Computed values

We ran optB88-vdW on C15 ZrV2 (Fd-3m) and found that its spin moment of V is 0.00 μB.
We ran r2SCAN+D3 on cubic strontium fluoride (Fm-3m) and found that its lattice constant a is 5.772 Å. Experimentally, it has a = 5.78 Å.
When roaldite (tetrairon nitride) is calculated with rVV10, the spin moment of Fe is 2.96 μB. Experimentally, it has an ordered moment of 2.98 μB (γ' antiperovskite, for Fe, corner site Fe I).
When YNi2B2C (I4/mmm) is calculated with rVV10, the lattice constant a is 3.559 Å and the lattice constant c is 10.473 Å. In the lab, YNi2B2C (I4/mmm) shows a = 3.526 Å (diffraction).
We ran RPBE on Pb4Ga4GeS12 (P-42_1c) and found that its volume is 27.5 Å³/atom. Experimentally, it has a volume of 23.43 Å³/atom (293 K, diffraction).
We ran CAM-B3LYP on lithium trihydrogen selenite (Li(H2SeO3)(HSeO3)) (Pc) (using the r²SCAN-relaxed structure) and found that its calculated band gap is 9.07 eV. In experiments on it, the optical gap is 4.9 eV (single crystal, 293 K, optical absorption edge).
When YTe3 (Cmcm) is calculated with vdW-DF3-opt2, the lattice constant a is 4.315 Å, the lattice constant b is 25.532 Å and the lattice constant c is 4.323 Å.
When CuFeS2 (I-42d) is calculated with LAK, the spin moment of Fe is 3.58 μB. Experimentally, it has an ordered moment of 3.9 μB (chalcopyrite, for Fe).
When lithium tungsten oxide (Li2WO4) (R-3) is calculated with HSE06, corrected for spin-orbit coupling, the calculated least direct gap is 6.91 eV.
We ran r2SCAN on iseite (Mn2Mo3O8) and found that its magnetic moment is 0.00 μB/atom.
When Cs2Ag2TiS4 (P4_2/mcm) is calculated with r2SCAN+rVV10, the cohesive energy is 3.99 eV per atom.
When europium(II,III) sulfide (Eu3S4) (I-43d) is calculated with RPBE, the lattice constant a is 8.699 Å. In experiments on it, a = 8.533 Å (Th3P4 type).